Simulation summary

Mg6Pt5Au (space group P2/m, no. 10), calcium atom occupying a magnesium lattice site (Ca_Mg) (next to 2 Au, 4 Mg and 6 Pt), on 1 of 12 sublattice sites
functional: r²SCAN
substitution energy: 0.6 eV

chalcopyrite CuAlS2 (space group I-42d)
functional: r²SCAN
volume per atom: 18 Å³/atom
observed: volume 18.38 Å³/atom (diffraction)

Pb3SnS4 (space group R-3m), (10-10) surface, 4.8 Å film
functional: GGA-PBEsol
EA: 4.2 eV

Cd2HgSe3 (space group R3, no. 146), magnesium atom occupying a cadmium lattice site (Mg_Cd) (site 2 of 2), on 1 of 8 sublattice sites
functional: PET-OMat-S (machine-learned potential)
substitution energy: -1.2 eV

Mn4Co3Ni (space group Fmm2, no. 42)
functional: r²SCAN
volume per atom: 10 Å³/atom

Ti2Au (space group I4/mmm, no. 139), (001)-oriented surface, 16.7-Å-thick slab
functional: HSE03
density of electronic states g(E) within roughly 0.2 eV on either side of the Fermi level: 1.023 states/eV per atom

FrRb2Au3 (space group P4/mmm, no. 123), neutral missing gold atom (v_Au) (next to 6 Au, 4 Fr and 4 Rb), 24-atom cell, chemical potentials of the pure elements
functional: PET-MAD-S 1.6 (machine-learned potential)
formation energy: 0.1 eV

SbSe2 (space group P-3m1), sheet, 2 layers
functional: HSE06+D3(BJ)
electron work function: 5.5 eV

AsOF (space group Pna2_1, no. 33), neutral missing fluorine atom (v_F), 24-atom cell, chemical potentials of the pure elements
functional: r²SCAN+D3(BJ)
formation energy: 4.3 eV

FeCr2Se4 (space group C2/m, no. 12), (010)-oriented surface, 3.6-Å-thick slab
functional: HSE12
maximum local spin moment: 3.570 μB

Cu3Mo2O9 (space group P-1, no. 2), chromium atom occupying a molybdenum lattice site (Cr_Mo) (site 2 of 2), on 1 of 4 sublattice sites
functional: r²SCAN+rVV10
total spin magnetic moment of the cell: 6 μB
maximum local spin moment: 0.701 μB

ordered Ba0.5Sr0.5MgSi (space group P4mm, no. 99), neutral missing barium atom (v_Ba), 24-atom cell, chemical potentials of the pure elements
functional: optPBE-vdW
remark: doubtful: it includes the strain energy of another functional's geometry
formation energy: 2.5 eV

Zn3S2Te (space group R3m), Al substituting for Zn (next to 3 S and 1 Te), 1 in 12
functional: GGA-PBEsol
substitution energy: 0.9 eV

In2GaPAs2 (space group P1, no. 1)
functional: HSE06
calculated width of the largest electronic gap close to EF: 0.903 eV
calculated energy gap between occupied and unoccupied states: 0.903 eV

Au2Ag3 (space group R-3m, no. 166), (0001)-oriented surface, 11.8-Å-thick slab
functional: HSE06
density of electronic states g(E) within roughly 0.2 eV on either side of the Fermi level: 0.241 states/eV per atom

Cs2Pd3S4 (space group Fmmm, no. 69), (110)-oriented surface, 10.8-Å-thick slab
functional: GGA-PBEsol
remark: doubtful: a missing or small moment may come from starting with too little spin, or none
electron work function: 4.0 eV

elemental gallium (space group Cmcm, no. 63), (110)-oriented surface, 7.9-Å-thick slab
functional: LDA
density of electronic states g(E) within roughly 0.4 eV on either side of the Fermi level: 0.348 states/eV per atom

magnesium molybdate (space group C2/c, no. 15), fluorine atom occupying an oxygen lattice site (F_O) (2-fold site), on 1 of 24 sublattice sites
functional: DSH
remark: doubtful
calculated width of the largest electronic gap close to EF: 3.965 eV
observed: MgMoO4 (C2/m): optical gap 4.97 eV (the energy at which the edge's Urbach tails converge, from 100 to 500 K, by optical absorption, on a single crystal)

ordered Mg0.5Zn0.5HfPt2 (space group R-3m, no. 166)
functional: HISS
density of electronic states g(E) within roughly 0.2 eV on either side of the Fermi level: 0.379 states/eV per atom

BaAgGa3 (space group I4mm, no. 107), (100)-oriented surface, 6.7-Å-thick slab
functional: HSE06
remark: doubtful: it includes the strain energy of another functional's geometry
E_surf: 0.7 J m-2

Ir2RhAl3 (space group P4/mmm), neutral Ir vacancy, 24-atom cell, from the pure elements
functional: r²SCAN
formation energy: 1.9 eV

Zr6Ti12O (space group R-3m)
functional: MACE-MPA-0 (machine-learned potential)
bulk modulus B0: 113 GPa

ordered PbZr0.5Ti0.5O3 (space group R3m, no. 160), indium atom occupying a lead lattice site (In_Pb) (site 2 of 2), on 1 of 8 sublattice sites
functional: GGA-PBEsol
substitution energy: 1.2 eV

Nb6WAl (space group Pm-3, no. 200), gallium atom occupying an aluminum lattice site (Ga_Al), on 1 of 4 sublattice sites
functional: GGA-PBEsol
density of electronic states g(E) within roughly 0.4 eV on either side of the Fermi level: 0.818 states/eV per atom

MgHf4N5 (space group I4/m, no. 87), (110)-oriented surface, 10.0-Å-thick slab
functional: v2-sregTM
electron work function: 2.9 eV

α-magnesium silver antimonide, gold atom occupying a silver lattice site (Au_Ag) (9-fold site), on 1 of 8 sublattice sites
functional: optB88-vdW
calculated energy gap between occupied and unoccupied states: 0.000 eV

CoNi4Ag3 (space group Cmmm)
functional: PET-OMat-S (machine-learned potential)
bulk modulus B0: 143 GPa

La3Pt2AuIn3 (space group P-62m)
functional: v2-sregTM
calculated VBM–CBM gap: 0.0 eV

FePt3Ga (space group C2/c)
functional: SevenNet-0 (machine-learned potential)
Hill-averaged shear modulus GH: 38.87 GPa
aggregate Young's modulus Y (VRH): 109.4 GPa
Poisson's ratio νH in the Hill approximation: 0.407
speed of sound (longitudinal, polycrystalline): 3.942 km s⁻¹
polycrystalline transverse sound velocity: 1.560 km s⁻¹
θD from the mean sound velocity: 214.4 K

V2Ru3Fe3 (space group R3m, no. 160), copper atom occupying an iron lattice site (Cu_Fe) (next to 1 Fe, 7 Ru and 6 V), on 1 of 12 sublattice sites
functional: r²SCAN
remark: doubtful
density of electronic states g(E) within roughly 0.4 eV on either side of the Fermi level: 0.562 states/eV per atom
spin polarisation near the Fermi level: -9.95 %
total spin magnetic moment of the cell: 34.76 μB
maximum local spin moment: 3.263 μB

Ti3Nb2Ru5 (space group P2/m), (110) surface, 11.2 Å film
functional: optB88-vdW
remark: doubtful: it includes the strain energy of another functional's geometry
E_surf: 2.7 J m-2

Ta5Ru6Ni (space group Immm, no. 71)
functional: r²SCAN
unit-cell parameter a: 4.292 Å
b lattice parameter: 6.617 Å
unit-cell edge length c: 12.85 Å